Computed values

[HSE] Mg2CdHgS2Se2 [Pmm2], +3% biaxial strain in the (010) plane: calculated smallest direct gap = 1.985 eV
[HSE12] lead silicide Pb3Si5 [I-42m], on the lattice of Sn3Si5: calculated smallest direct gap = 0.917 eV
[DD-r2SCANH] Li3PSe4 [P-43m], on the lattice of Li3PS4: calculated smallest direct gap = 4.007 eV
[GW (G₀W₀@HSE06)] In3AlP2Sb2 [Pmm2]: calculated smallest direct gap = 0.881 eV
[DD-RSH-CAM] barium aluminum selenide BaAl2Se4 [Cccm], on the lattice of BaAl2S4: calculated smallest direct gap = 4.358 eV
[GGA-PBEsol] vacancy-ordered double perovskite Cs2PbCl6 [Fm-3m]: calculated smallest direct gap = 1.323 eV
[HSE] KF [Fm-3m], -0.8% biaxial strain in the (111) plane: calculated smallest direct gap = 8.128 eV, energy relative to the unstrained cell = 0.545 meV/atom, mean in-plane stress, positive in tension = -0.433 GPa [experimental value: unstrained KF (Fm-3m): band gap 10.8 eV]
[DD-RSH-CAM+SOC] scandium gallium oxide ScGaO3 [R32]: calculated smallest direct gap = 7.114 eV
[HSE] potassium mercury fluoride KHgF [P4/nmm] (remark: doubtful: it relaxed to a cell whose proportions differ from the given one's by over 8%): calculated smallest direct gap = 2.605 eV
[HSE] SrAs2O6 [C2/m]: calculated smallest direct gap = 4.498 eV
[evGW0@r2SCAN] h-BN [P63/mmc], +3.6% uniaxial strain along [1-100], other dimensions held: calculated smallest direct gap = 6.391 eV [experimental value: BN (hexagonal layered, P63/mmc): smallest direct gap 6.36 eV (film, 300 K, photocurrent excitation spectroscopy)]
[HSE] KLi2AsBr6 [R-3]: calculated smallest direct gap = 4.049 eV
[MGGAC] calcium yttrium tin oxide CaY2SnO6 [R3]: calculated smallest direct gap = 4.822 eV
[HSE] cesium copper carbide CsCuC2 [P4/mmm]: calculated smallest direct gap = 2.976 eV
[GW (G₀W₀@r2SCAN)] Rb4SeTe [R-3m], -3.6% biaxial strain in the (11-20) plane, other dimensions held: calculated smallest direct gap = 3.584 eV
[HISS] indium gallium aluminum selenide In2GaAlSe4 [C2]: calculated smallest direct gap = 2.450 eV